DFT results

1. In9Al2GaSe12 [P31m]: MACE-MPA-0+D3(BJ) (machine-learned potential) bulk modulus 31 GPa
2. Pd5PtGe3(010) slab [Amm2], 5.8 Å film: MACE-MPA-0 (machine-learned potential) surface energy 1.26 J/m²
3. HfZr3Al12 [Amm2]: DFT-PBE (remark: doubtful: it relaxed to a cell whose proportions differ from the given one's by over 8%) volume 17.4 Å³ per atom
4. Ti2HfCN2 [Imm2]: DFT-PBE density of states within about 0.4 eV of the Fermi level 0.339 states/eV per atom
5. SnSi3 [P3m1], Bi substituting for Sn, 1 in 9: r²SCAN+rVV10 (remark: doubtful: it includes the strain energy of another functional's geometry) substitution energy 1.13 eV
6. W2ReS5Se, sheet: DFT (LDA) (remark: doubtful) work function 4.28 eV
7. Ba3SrIn4O10 [P1]: HSE06@PBE theoretical band gap 2.13 eV
8. Zr2NiPdSn2 [P-4m2]: PBE0 (remark: doubtful: it includes the strain energy of another functional's geometry) energy of mixing from ZrNiSn and ZrPdSn in the F-43m structure 10.96 meV/atom
9. LuFe2 [Fd-3m]: DFT-PBEsol density of states within about 0.4 eV of the Fermi level 0.902 states/eV per atom, spin polarisation near the Fermi level -0.40 %, largest spin moment on one atom 1.633 μB; vs lab value: ordered moment = 1.69 μB (polycrystal, for Fe, 4.2 K, 57Fe spin-echo NMR)
10. LiFe6Ge4 [R-3m], (0001) surface, 12.8 Å film: DFT (LDA) work function 4.97 eV
11. TlI (thallium(I) iodide), (110) film, about 15 Å thick, with In for the outermost Tl: HSE06@PBE ionization energy 5.34 eV
12. TaMoSe4 [Cm], sheet, 1 layer: DFT-PBEsol density of states at the Fermi level 0.554 states/eV per atom
13. L10 PdAu [P4/mmm]: PET-MAD-S 1.6 (machine-learned potential) elastic Debye temperature 207.4 K
14. YNbO4 (yttrium niobate) [P2/c], substitutional Ca on the Y site (Ca_Y), 1 in 4: DFT-PBE (remark: doubtful: it includes the strain energy of another functional's geometry) substitution energy 3.98 eV
15. Cr2MoO9 [Cmmm]: PET-MAD-S 1.6 (machine-learned potential) shear modulus (Hill average) 108.7 GPa, Young's modulus (Hill average) 270.0 GPa, highest zone-centre vibration of the computed cell 842.0 cm⁻¹
16. CoNiCu [P3m1]: EAM (force field) (remark: without LO-TO splitting) highest zone-center phonon 271 cm⁻¹
17. δ′-NbN [P63/mmc], (10-10) surface, 10.3 Å film: optB88-vdW work function 4.00 eV; vs lab value: NbN (phase not stated): work function = 3.92 eV
18. LiInS2 (lithium thioindate) [R3m]: DFT-PBEsol theoretical band gap 1.66 eV; vs lab value: LiInS2 (Pna21): band gap = 3.6 eV
19. GeSi2C2Sn [P3m1], substitutional N on the C site (N_C) (next to 1 Si), 12.5% N: DFT-PBE density of states within about 0.4 eV of the Fermi level 0.188 states/eV per atom
20. rhombohedral bismuth(11-20) slab, 9.2 Å film: DFT (LDA) (remark: doubtful) density of states within about 0.2 eV of the Fermi level 0.261 states/eV per atom
21. ZnAs (zinc monoarsenide) [Pbca], (001) slab, 11.5 Å film: DFT-PBE electron affinity 4.10 eV
22. K2NaAlAs2 [Ibam]: DFT-PBE bulk modulus 22 GPa
23. MgZnCdO3 [Cm]: DFT-r2SCAN (remark: doubtful: it includes the strain energy of another functional's geometry) formation energy -1.90 eV per atom
24. PbGe [F-43m], substitutional As on the Ge site (As_Ge), 1 in 16: DFT-PBE density of states within about 0.4 eV of the Fermi level 0.211 states/eV per atom